| Crystal | Symmetry | System | Theory | Remark | Result | experiment |
|---|---|---|---|---|---|---|
| Hf1 Ir4 Nb1 Zn2 | P4/mmm | - | DFT (PBEsol) | - | room-temperature resistivity 9.0 micro-ohm cm | - |
| ordered Hg0.5Zn0.5S0.5Se0.5 | R3m | - | DFT (PBEsol) | without LO-TO splitting | highest Γ-point phonon frequency 295 1/cm | - |
| Pt2 Si1 | Fm-3m | - | MACE-MPA-0 (machine-learned potential) | without LO-TO splitting | highest Γ-point phonon frequency 304 1/cm | - |
| S3 Se3 Sn2 Ti1 | P3m1 | at 1 gigapascals | rVV10 | without LO-TO splitting | highest Γ-point phonon frequency 321 1/cm | - |
| In3 N2 P1 | P31m | - | vdW-DF-cx | - | calculated energy band gap 0.00 eV | - |
| Hf1 S2 Te2 V1 | P-6m2 | - | r²SCAN+rVV10 | without LO-TO splitting | highest Γ-point phonon frequency 376 1/cm | - |
| ordered Hg0.5Zn0.5Se0.625S0.375 | P1 | - | HSE06 hybrid DFT | - | calculated energy band gap 1.21 eV | - |
| Cl3 Rb1 V1 | P63/mmc | - | HSE06 hybrid DFT | not the ground state; doubtful: the run may have ended in a false, metastable or unconverged electronic or spin state | calculated energy band gap 0.00 eV | - |
| Mg2Zn3CdS2Se4 | P1 | - | PET-OMat-S (machine-learned potential) | without LO-TO splitting | highest Γ-point phonon frequency 333 1/cm | - |
| Ga2 Zn1 | Fm-3m | - | DFT (PBEsol) | - | atomic volume 17.8 Å3/atom | - |
| Te1 Ti5 | Cmmm | - | HSE06 hybrid DFT | - | E_f -0.23 eV/atom | - |
| Br5 Cs2 Mo1 O1 | I4mm | +1.5% isotropic strain within the (001) plane | N12-SX | - | max. atomic spin moment ms 0.867 μ_B | - |
| K2 O6 Te1 Zr1 | Fm-3m | - | LDA+U | - | compression modulus 177 GPa | - |
| ScPtGa | P-62m | - | PET-MAD-S 1.6 (machine-learned potential) | - | E_f -1.17 eV/atom | - |
| ordered Cd0.5Zn0.5CuO2 | P-42m | - | r2SCAN meta-GGA | - | isotropic shear modulus μ (Hill approximation) 41.13 GPa; Hill-averaged Young's modulus 111.3 GPa; highest zone-center phonon frequency of the computed cell 569.4 1/cm; max. atomic spin moment ms 0.653 μ_B; Poisson's ratio νH in the Hill approximation 0.353; longitudinal wave speed cL in a polycrystal 5.224 km s⁻¹ | - |
| BeMgSn2Sb4 | I-42m | - | DFT (PBEsol) | without LO-TO splitting | highest Γ-point phonon frequency 475 1/cm | - |
| ordered Mg0.25Cd0.75S0.5Se0.5 | R3m | - | DFT (PBEsol) | - | mh* (harmonic average over directions) 0.283 m_e; isotropic shear modulus μ (Hill approximation) 16.33 GPa; Hill-averaged Young's modulus 44.57 GPa; elastic constant C11 81.90 GPa; elastic constant C12 43.59 GPa | - |
| Al2 Au1 Nb1 | P4/mmm | -2% isotropic strain within the (100) plane | r²SCAN+SOC | - | density of electronic states g(E) within roughly 0.2 eV on either side of the Fermi level 0.325 states/eV per atom; average band velocity magnitude at EF 4.943 10⁵ m/s; E_strained − E_unstrained 10.00 meV per atom; mean in-plane stress (negative in compression) -5.085 GPa | - |
| As1 Au1 Sr1 | P-6m2 | - | HSE06 hybrid DFT | - | calculated energy band gap 0.00 eV | - |
| Cs2 K2 Sb2 Zn1 | R-3m | - | DFT-LDA | - | mh* (harmonic average over directions) 1.273 m_e; isotropic shear modulus μ (Hill approximation) 7.27 GPa; Hill-averaged Young's modulus 18.88 GPa; elastic constant C11 27.27 GPa; elastic constant C12 11.78 GPa | - |
| LiSr2AgAs2 | P-6m2 | - | AM05 | doubtful: the gap is so narrow that the bands may be inverted | effective mass of electrons 0.03 m_e | - |
| Au | Fm-3m | - | EAM (force field) | - | atomic volume 16.9 Å3/atom | volume 16.96 Å³/atom (diffraction) |
| Sn1 Te1 | R-3m | - | optB88-vdW | - | lowest optical phonon frequency at Γ (imaginary shown as negative) 38.27 1/cm | - |
| Au1 Ti1 Zn1 | P4mm | - | PET-OMat-S (machine-learned potential) | - | lowest optical phonon frequency at Γ (imaginary shown as negative) 59.29 1/cm | - |